compound & symmetry & case & theory & remark & calculated E_g [eV] & experimental value \\
\hline
As3PSi4Ta2V2 & No. 107 & - & MS1 & - & 0.00 & - \\
Co2Ge4Pt & No. 166 & - & HISS & - & 0.00 & - \\
β-KrF2 & P42/mnm & - & HSE06+D3(BJ) & - & 4.87 & - \\
HfLa2O6Sr & No. 148 & - & HSE12 & - & 5.94 & - \\
Au4Ca5Mg & No. 123 & ε = +2.4% along [001], all other strain components zero & DFT (r2SCAN) & - & 0.00 & - \\
Mo3S8V & No. 194 & - & hybrid DFT (HSE06) & - & 0.00 & - \\
HfS4Sn & No. 115 & - & evGW@r2SCAN & - & 2.39 & - \\
hexagonal lanthanum oxide & - & biaxial ε_∥ = +2%, (11-20) plane & GW (G0W0@PBE) & - & 5.63 & unstrained La2O3 (P-3m1): band gap = 5.7 eV \\
S2Sb4Se & No. 166 & - & mBEEF & - & 0.00 & - \\
Ba2CoCuN2 & No. 47 & - & BLYP & - & 0.00 & - \\
Bi10La6NbTi & No. 162 & - & DFT (PBEsol) & - & 0.00 & - \\
SiSTe & P2/m & - & rVV10 & - & 0.00 & - \\
monoclinic hafnium oxide & - & biaxial ε_∥ = -2.25%, (001) plane & DFT-LDA & - & 3.92 & unstrained HfO2 (monoclinic, P21/c): band gap = 5.7 eV \\
germanium diselenide & No. 122 & fixed GeS2 cell & GW (G0W0@PBEsol) & - & 1.62 & unstrained GeSe2 (P21/c): band gap = 2.74 eV (at an unstated temperature) \\
CInTiV & No. 186 & - & r2SCAN+rVV10 & - & 0.00 & - \\
BaCo4O8Sr & No. 162 & fixed BaSrFe4O8 cell & DFT (r2SCAN) & doubtful: the gap is so narrow that the bands may be crossed or inverted & 0.12 & - \\
CdCu4Ge2S2Se6Zn & No. 8 & at 3 GPa & hybrid DFT (HSE06) & - & 1.21 & - \\
Al5As4Sb & Imm2 & +3.6% biaxial strain in the (001) plane & DFT (PBEsol) & - & 0.87 & - \\
Mg2Ir3Ga & R-3m & - & TPSS & - & 0.00 & - \\
Sr4CaCd & P4/mmm & - & HSEsol & - & 0.00 & - \\
Pd3Y2Zn & No. 123 & biaxial ε_∥ = +2%, (001) plane & SG4 & - & 0.00 & - \\
CdZn5Se4Te2 & P31m & -1.6% biaxial strain in the (0001) plane & PBEsol0 & - & 2.35 & - \\
FeRuZn4 & No. 47 & - & PBEsol+DMFT & - & 0.00 & - \\
Be3Cd5S7Te & No. 8 & ε = -3% along [010], all other strain components zero & r2SCAN0 & - & 3.21 & - \\
Sc2AuTl & P4/mmm & - & mBEEF & - & 0.00 & - \\
tetrafluoroethylene & No. 14 & at 6 GPa & GW (G0W0@r2SCAN) & - & 9.31 & - \\
Ag2GeS2Te & No. 44 & - & PBE0-1/3 & - & 2.24 & - \\
Al2Ga4N5P & No. 8 & at 6 GPa & r2SCAN0 & - & 2.07 & - \\
Ca4Ni4AlCd & Pmmm & on the lattice of Ca4Pt4AlCd & DFT (PBEsol) & - & 0.00 & - \\
Al4BaSe4SrTe4 & No. 21 & - & r2SCANh & - & 3.02 & - \\
C18H4Cl4As4S4 & P-1 & +3% uniaxial strain along [001], other dimensions held & HSE12s+SOC & - & 1.43 & - \\
Fe4GaIr2Sn & No. 115 & - & hybrid DFT (HSE06) & - & 0.00 & - \\